DFT results

body-centered cubic Na, at 2 GPa; WC; theoretical bandgap energy: 0.0 eV; vs experiment: Na (bcc, Im-3m) at ambient pressure: band gap = 0 eV (a metal, no gap)
cubic Ta (Im-3m, no. 229), +0.5% equibiaxial strain in (001); PBE; theoretical bandgap energy: 0.0 eV; vs experiment: unstrained Ta (Im-3m): band gap = 0 eV (a metal, no gap)
3C-SiC (F-43m); HSE06; theoretical bandgap energy: 2.3 eV; vs experiment: band gap = 2.2 eV (3C, bulk)
tetragonal NaMgAs (sodium magnesium arsenide) (P4/nmm, no. 129), -2% equibiaxial strain in (001); LDA; theoretical bandgap energy: 1.1 eV
cubic BAs (F-43m, no. 216), -1.2% equibiaxial strain in (001); GFN1-xTB (tight binding); theoretical bandgap energy: 1.1 eV; vs experiment: unstrained BAs (zincblende, F-43m): band gap = 1.83 eV (single crystal, UV-Vis transmission)
O3-NaRhO2; PBEsol; theoretical bandgap energy: 1.2 eV; vs experiment: band gap = 1.8 eV (298 K, UV-vis diffuse reflectance)
tetragonal GaBAs2 (P-4m2, no. 115), -2.4% axial strain in the [110] direction; LDA; theoretical bandgap energy: 0.0 eV
zinc blende AlAs (F-43m, no. 216), at 0.5 GPa; PBEsol; theoretical bandgap energy: 1.3 eV; vs experiment: AlAs (F-43m) at ambient pressure: band gap = 2.17 eV (300 K, indirect)
trigonal AlBN2 (P3m1, no. 156), -1.5% axial strain in the [1-100] direction; GW (G₀W₀@PBE); theoretical bandgap energy: 5.5 eV
hexagonal diamond Si, at 2 GPa; PBE; theoretical bandgap energy: 0.4 eV; vs experiment: Si (4-layer polytype, P63/mmc) at ambient pressure: band gap = 1.2 eV (optical transmission)
α-quartz SiO2 (P3121, no. 152), at 4 GPa; HSE06@PBE; theoretical bandgap energy: 8.0 eV; vs experiment: SiO2 (α-quartz, P3121) at ambient pressure: band gap = 8.9 eV
tetragonal Nb-Ta-Mo compound NbTaMo (I4mm, no. 107), in the NbWMo lattice; PBEsol; theoretical bandgap energy: 0.0 eV